Within PBEsol, GaLuO$_3$ (R3) (on the lattice of GaScO3) is found to have a mean nearest-neighbor separation of 1.963 Å. Within PBE, CdSSeZn (Pmm2) (+1.6% biaxial strain in the (001) plane, other dimensions held) is found to have a mean nearest-neighbor separation of 2.491 Å, a shortest bond length from S to its first coordination sphere of 2.428 Å and a longest center-to-vertex distance in the S coordination polyhedron of 2.593 Å. Cd$_5$S$_2$SeTe$_2$ (I-4m2) (+2.4% uniaxial strain along [001]) was studied in SevenNet-l3i5 (machine-learned potential), where its atomic volume equals 30.9 A^3/atom. Within PBEsol, Bi$_2$CoNiSi$_2$ (R3m) is found to have a DOS within ~0.2 eV of E$_F$ of 0.524 states/eV per atom. Within PET-OMat-S (machine-learned potential), Ni3O4 (Fd-3m) (+1% biaxial strain in the (001) plane) (remark: without LO-TO splitting) is found to have a highest optical phonon frequency at Γ of 560 cm-1. Al$_3$AsP$_2$ (P3m1) (+6.75% shear strain between [1-100] and [11-20]) was studied in PBEsol, where its strain energy E$_s$ equals 14.45 meV per atom and its shearing stress equals 3.223 GPa. InGaPAs (P3m1) (-1% uniaxial strain along [0001]) was studied in PBEsol (remark: doubtful: the gap is so narrow that the bands may be crossed or inverted), where its calculated VBM–CBM gap equals 0.09 eV. Within r2SCAN, AlGaS$_3$ (Cc) (-1.5% biaxial strain in the (001) plane) is found to have an atomic volume of 21.3 A^3/atom. rock-salt IRb (Fm-3m) was studied in HSE06, where its calculated min. direct gap equals 4.615 eV. Experiment gives it a band gap of 6.1 eV (rocksalt). β-N$_4$Si$_3$ (started as P63) was studied in r2SCAN, where its relative energy vs. the P63/m polymorph equals 0.00 meV per atom. Within PBE, MgS$_4$Zn$_3$ (Pmm2) is found to have a longest center-to-vertex distance in the Zn coordination polyhedron of 2.373 Å. LaNaO$_6$Ti$_2$ (P4/mmm) (-1% biaxial strain in the (110) plane) was studied in PET-OMat-S+D3(BJ) (machine-learned potential), where its strain energy E$_s$ equals 2.605 meV per atom and its avg. in-plane stress (+ = tension) equals -3.617 GPa.